| crystal | symmetry | lab value | theory | result |
|---|---|---|---|---|
| Sr3CaTa2O9 | P-3m1 | - | r2SCANh | net magnetic moment 0.00 μB per atom |
| chromous fluoride | P21/c, no. 14 | ordered moment 3.6 μB (monoclinic distorted rutile, for Cr, neutron powder diffraction) | r2SCAN+U+rVV10 | largest atomic moment 3.11 μB; magnetisation 1.21 T; lead of parallel spins over the best other order 2 meV per magnetic atom |